ZrPd₃ (No. 139) by AM05 → cell volume per atom 16 Å³ per atom [expt.: ZrPd3 (P63/mmc): volume 15.74 Å³/atom (diffraction)]
Be₂Si₂PSb₃ (No. 5) by MACE-MPA-0 (machine-learned potential) → cell volume per atom 23 Å³ per atom
zincblende InP by AFQMC → cell volume per atom 25 Å³ per atom [expt.: volume 25.41 Å³/atom (diffraction)]
Ta3NbW2 (P4/mmm) by LDA → cell volume per atom 17 Å³ per atom
Pt₂AuCu (No. 99) by PET-OMAD-S (machine-learned potential) → cell volume per atom 15 Å³ per atom
Ti₂AgAl₃ (No. 10) by SevenNet-l3i5 (machine-learned potential) → cell volume per atom 16 Å³ per atom
MgZn₄SeTe₄ (No. 44), -1.2% axial strain in the [001] direction by PBEsol → cell volume per atom 28 Å³ per atom
Ni₄Au (No. 166), at a pressure of 2 GPa by r²SCAN → cell volume per atom 12 Å³ per atom
RuSn₂ (No. 140), -1% (110) biaxial strain by HSE06 → cell volume per atom 19 Å³ per atom [expt.: unstrained RuSn2 (I4/mcm): volume 19.37 Å³/atom (diffraction)]
MgAg₂Al₂ (No. 12), at a pressure of 3 GPa by PET-OMat-S (machine-learned potential) → cell volume per atom 17 Å³ per atom
Mg₂CdZnO₄ (No. 166), at a pressure of 15 GPa by LDA → cell volume per atom 9 Å³ per atom
Sc₂PdAg (No. 71) by PBEsol → cell volume per atom 18 Å³ per atom
ZrTa₂Rh₉ (No. 164), -2% axial strain in the [11-20] direction by PET-OMat-S (machine-learned potential) → cell volume per atom 15 Å³ per atom
Li₃LaSb₂ (No. 164) by r²SCAN → cell volume per atom 23 Å³ per atom
Ca₂Sn₃O₈ (No. 12), at a pressure of 15 GPa by vdW-DF-C09 → cell volume per atom 13 Å³ per atom
MgBe₂ZnSe₄ (No. 111) by PET-OMat-S (machine-learned potential) → cell volume per atom 21 Å³ per atom
Na3MnH6 (R-3), -1.2% biaxial strain in the (11-20) plane by r²SCAN+rVV10 → cell volume per atom 10 Å³ per atom
Li2PdH6 (Fm-3m) by r²SCAN → cell volume per atom 8 Å³ per atom
YCoAl5 (P4/mmm), +1% uniaxial strain along [100] by MACE-MPA-0 (machine-learned potential) → cell volume per atom 17 Å³ per atom
AgSn2 (R-3m) by LDA+SOC → cell volume per atom 24 Å³ per atom
Co₂CuAl₅ (No. 6) by BEEF-vdW → cell volume per atom 13 Å³ per atom
TaSi (No. 198) by PBEsol → cell volume per atom 16 Å³ per atom
SrAuO₂ (No. 123) by PET-OMAD-S (machine-learned potential) → cell volume per atom 15 Å³ per atom
Hf₂SnSSe₅ (No. 8) by rVV10 → cell volume per atom 26 Å³ per atom